{"compound": "SnHgCu2Te4", "space_group": "I-42m", "system": "+2.25% (001) biaxial strain, out-of-plane dimension fixed", "method": "HSE06", "theoretical minimum direct energy gap [eV]": 0.325, "strain energy Es [meV atom⁻¹]": 9.076, "average of the two in-plane principal stresses (tension taken as positive) [GPa]": 2.057}
{"compound": "SnAgSb", "space_group": "P3m1", "method": "PBEsol", "density ρ [g/cm³]": 7.984, "nearest-neighbor distance averaged over all atoms [Å]": 2.842, "unit-cell parameter a [Å]": 3.859, "unit-cell parameter c [Å]": 5.618, "average Ag-site bond length (6 nearest neighbors) [Å]": 2.844}
{"compound": "Mg2SiO4", "space_group": "P-3m1", "system": "biaxially strained by +0.5% in the (0001) plane", "method": "r2SCAN", "strain energy Es [meV atom⁻¹]": 0.257, "average of the two in-plane principal stresses (tension taken as positive) [GPa]": 1.227}
{"compound": "wurtz-stannite ZnCu2SiS4", "system": "10 GPa", "method": "PBEsol", "remark": "without LO-TO splitting", "ω_max(Γ) [cm^-1]": 568}
{"compound": "In2AuTi", "space_group": "P4/mmm", "method": "MACE-MPA-0 (machine-learned potential)", "compression modulus [GPa]": 89}
{"compound": "KCuCl2", "space_group": "I-42d", "system": "-0.75% biaxial strain in the (001) plane", "method": "PBEsol", "strain energy Es [meV atom⁻¹]": 0.414, "average of the two in-plane principal stresses (tension taken as positive) [GPa]": -0.376}
{"compound": "ZnSr2Ba", "space_group": "P4/mmm", "method": "r2SCAN", "ρλ figure of merit for basal-plane transport [10⁻¹⁶ Ω m²]": 24.24, "ρλ along the c-axis [10⁻¹⁶ Ω m²]": 20.36}
{"compound": "SC16 GaAs", "method": "r2SCAN", "mean atomic volume [Å^3/atom]": 21.1, "experimental value": "GaAs (F-43m): volume = 22.59 Å³/atom (diffraction)"}
{"compound": "AlGaNAs", "space_group": "Pmn21", "method": "PBEsol+D4", "mean atomic volume [Å^3/atom]": 15.7}
{"compound": "MgHg4STe4", "space_group": "Imm2", "method": "HSE06", "E_form [eV/atom]": -0.46}
{"compound": "Rh2Ta", "space_group": "P-1", "method": "HSE06", "mean atomic volume [Å^3/atom]": 14.9}
{"compound": "Ca2PtNi3", "space_group": "R-3m", "method": "HSE06", "E_form [eV/atom]": -0.36}
{"compound": "Ni5Mo", "space_group": "Cmmm", "system": "4 GPa", "method": "r2SCAN", "density of states N(E) averaged over approximately EF ± 0.2 eV [states/eV per atom]": 0.861}
{"compound": "Cd3Sn", "space_group": "Pm-3m", "method": "HISS", "theoretical energy gap [eV]": 0.00}
{"compound": "SiGeCl4", "space_group": "Pmn21", "system": "biaxially strained by +3% in the (100) plane", "method": "HISS", "theoretical energy gap [eV]": 3.27}
{"compound": "O", "space_group": "P42/mnm", "method": "rVV10", "net spin moment [μ_B/atom]": 1.00}